{"compound": "O12Tl6W", "space_group": "R-3", "method": "SCAN+rVV10", "volume [Å³/atom]": 13.5}
{"compound": "CuGaNi", "space_group": "Amm2", "method": "r2SCAN+rVV10", "volume [Å³/atom]": 13.8}
{"compound": "Hg2Pb5S4Se3", "space_group": "R3m", "method": "r²SCAN", "volume [Å³/atom]": 26.2}
{"compound": "NbP2Y", "space_group": "R-3m", "method": "PET-MAD-S 1.6 (machine-learned potential)", "volume [Å³/atom]": 19.0}
{"compound": "In2PSb", "space_group": "Cm", "method": "HISS", "volume [Å³/atom]": 29.4}
{"compound": "MgPd5Te", "space_group": "P4/mmm", "method": "LAK", "volume [Å³/atom]": 18.3}
{"compound": "Cu2FeGaTe4", "space_group": "I-4", "method": "DFT-LDA", "volume [Å³/atom]": 24.8}
{"compound": "Cd4HgSeTe4", "space_group": "I-4", "system": "+2.4% uniaxial strain along [110]", "method": "PET-MAD-S 1.6 (machine-learned potential)", "volume [Å³/atom]": 34.1}
{"compound": "As2NiPdZn2", "space_group": "P-4m2", "system": "-1.5% uniaxial strain along [100]", "method": "GGA-PBEsol", "volume [Å³/atom]": 15.8}
{"compound": "MgNiP", "space_group": "P4/nmm", "method": "optB86b-vdW", "volume [Å³/atom]": 14.1}
{"compound": "BaO6PbW2", "space_group": "Fm-3m", "method": "r²SCAN", "volume [Å³/atom]": 13.0}
{"compound": "A15 W", "system": "-1.5% biaxial strain in the (001) plane", "experiment": "unstrained W (Pm-3n): volume 16.42 Å³/atom (diffraction)", "method": "HSE", "volume [Å³/atom]": 15.7}
{"compound": "O4Ru", "space_group": "I-42m", "system": "at 3 GPa", "method": "PET-MAD-S 1.6+D3(BJ) (machine-learned potential)", "volume [Å³/atom]": 13.4}
{"compound": "Sr2PtH4", "space_group": "I4/mmm", "method": "r²SCAN", "volume [Å³/atom]": 14.7}
{"compound": "In4AlAs5", "space_group": "Imm2", "method": "GGA-PBEsol", "volume [Å³/atom]": 27.0}
{"compound": "Al2N5Sc3", "space_group": "R-3m", "method": "PET-OMAD-S (machine-learned potential)", "volume [Å³/atom]": 10.0}
{"compound": "BrF2Rb", "space_group": "P63/mmc", "system": "-1% biaxial strain in the (0001) plane", "method": "revTPSS", "volume [Å³/atom]": 27.9}
{"compound": "CuNi4Sc", "space_group": "F-43m", "system": "at 4 GPa", "method": "MACE-MPA-0 (machine-learned potential)", "volume [Å³/atom]": 12.4}
{"compound": "PbSi5Sn2", "space_group": "Cm", "method": "r²SCAN", "volume [Å³/atom]": 25.7}
{"compound": "wurtzite BeO", "system": "+1.2% uniaxial strain along [1-100]", "experiment": "unstrained BeO (P63mc): volume 6.90 Å³/atom (diffraction)", "method": "SevenNet-0 (machine-learned potential)", "volume [Å³/atom]": 7.1}
{"compound": "Sr4Bi2O", "space_group": "I4mm", "method": "PBEsol+D3", "remark": "doubtful", "volume [Å³/atom]": 29.8}
{"compound": "SrAu5", "space_group": "P6/mmm", "experiment": "volume 21.10 Å³/atom (diffraction)", "method": "SCAN", "volume [Å³/atom]": 20.8}
{"compound": "Ba2P2Zn", "space_group": "Ibam", "method": "HSE", "volume [Å³/atom]": 28.6}
{"compound": "Al2GeSiTa8", "space_group": "P422", "method": "HSE", "volume [Å³/atom]": 16.7}
{"compound": "AuBaScTe3", "space_group": "P21/m", "method": "GGA-PBEsol", "volume [Å³/atom]": 29.6}
{"compound": "ErFS", "space_group": "P4/nmm", "experiment": "volume 15.94 Å³/atom (diffraction)", "method": "SevenNet-0 (machine-learned potential)", "remark": "not the ground state", "volume [Å³/atom]": 16.0}
{"compound": "CsIrTe2", "space_group": "P63/mmc", "method": "PET-MAD-S 1.6 (machine-learned potential)", "volume [Å³/atom]": 31.1}
{"compound": "CuRu7", "space_group": "Fm-3m", "method": "OFR2", "volume [Å³/atom]": 13.3}
{"compound": "Nb5Hf", "space_group": "C2/m", "system": "-0.5% uniaxial strain along [100]", "method": "PET-OMat-S (machine-learned potential)", "volume [Å³/atom]": 18.9}
{"compound": "Ac4SSe3Te2", "space_group": "Cm", "method": "PET-MAD-S 1.6 (machine-learned potential)", "volume [Å³/atom]": 35.6}
{"compound": "KTaO3", "space_group": "Pm-3m", "system": "-1% uniaxial strain along [111]", "experiment": "unstrained KTaO3 (Pm-3m): volume 12.69 Å³/atom (298 K, diffraction)", "method": "DFT-LDA", "volume [Å³/atom]": 12.3}
{"compound": "AlBi2O6Sc", "space_group": "Cm", "method": "MACE-MPA-0 (machine-learned potential)", "volume [Å³/atom]": 13.7}